HSE06+D3(BJ) predicts that Sn2HfS2Se4 (space group P3m1) has a mean electron mass of 0.43 m_e.

PBEsol predicts that CrCoPt2 (space group P4/mmm) (remark: doubtful) has a volume of 13.2 Å³/atom. In the lab, CrCoPt2 (P4/mmm) shows a volume of 13.66 Å³/atom (diffraction).

HSE06 gives tetragonal KBa2BiO (space group P4/mmm) an energy of formation of -1.55 eV/atom.

WC predicts that monoclinic scandium orthoarsenate (space group P2_1/c) has a hole mass (harmonic mean over directions) of 2.063 m_e.

GW (G0W0@HSE06) gives rhombohedral trizirconium tetranitride (space group R-3m) (under biaxial strain of +1.6% in the (0001) plane) a theoretical smallest direct gap of 1.737 eV. When unstrained Zr3N4 (cubic (c-Zr3N4), I-43d) is measured, the band gap is 1.6 eV.

r²SCAN predicts that tetragonal La8AgAuAl2 (space group I4/mmm) (remark: doubtful: the cells may differ in a second way, such as a distortion that only some of them made, so their differences needn't come from the stated change) has a highest zone-centre vibration of the computed cell of 219.8 cm⁻¹.

r²SCAN gives trigonal SrPbWO6 (space group P312) a hole mass (harmonic mean over directions) of 4.721 m_e.

HSE06 gives trigonal BaMnWO6 (space group P312) (+2% [11-20] uniaxial strain, lateral dimensions fixed) (remark: without LO-TO splitting) a top optical phonon of 810 cm-1.